With r²SCAN, we obtain for NiRhSi2 [Pmn21, no. 31] a shear modulus of 85 GPa and a Young's modulus of 222 GPa.

Calculations on RhCdH [P4/mmm, no. 123] with r²SCAN yield a volume of 12.2 Å³/atom.

Calculations on TiRuF6 [R-3, no. 148] with r²SCAN yield a computed least direct gap of 1.02 eV.

With r2SCAN+rVV10, we obtain for CuHgO2 [P21/c, no. 14] a volume of 12.7 Å³/atom.

With PBE with ACBN0's U's, we obtain for antifluorite dilithium selenide a mean U of the most electronegative anion's p shell by ACBN0 of 5.8 eV.

With HSE, we obtain for TlHg3O2F3 [Cmc21, no. 36] a computed least direct gap of 3.14 eV.

Calculations on SrMnO2 [P63mc] with r2SCAN+U yield a largest atomic moment of 3.89 μB, a magnetisation of 0.00 T and a lead of parallel spins over the best other order of -36.1 meV per magnetic atom.

With r²SCAN, we obtain for HfTa7WCu [P4/nmm] a bulk modulus of 196 GPa.

Calculations on Na2ZnSiS4 [I-4, no. 82] with r2SCAN+rVV10 yield a density of 2.58 g/cm³ and a cohesive energy of 3.75 eV/atom.

Calculations on Sc2NiPd [Fm-3m] with GGA-PBE yield a density of 6.18 g/cm³, an energy above competing phases of 17 meV/atom, a cohesive energy of 4.86 eV/atom and a states at Fermi level of 0.68 per eV per atom.

With r2SCAN+rVV10, we obtain for BiSCl [P21/m] a volume of 26.5 Å³/atom. When BiSCl (Pnma) is measured, the volume is 25.33 Å³/atom (diffraction).

Calculations on Cs2KCoI6 [Fm-3m, no. 225] with r²SCAN yield a volume of 42.8 Å³/atom.

Calculations on Ba2Cu4O5Br2 [I4/m, no. 87] with r2SCAN+rVV10 yield a volume of 19.2 Å³/atom.

With HSE, we obtain for ordered K0.5Na0.5Si4 [P3m1, no. 156] a computed band gap of 0.09 eV.

With GGA-PBE, we obtain for SrAg5 [P6/mmm, no. 191] a volume of 22.3 Å³/atom. As measured, it has a volume of 21.29 Å³/atom (diffraction).

With GGA-PBE, we obtain for Cs2TiS3 [Cmcm, no. 63] a net moment of 0.00 μB/atom.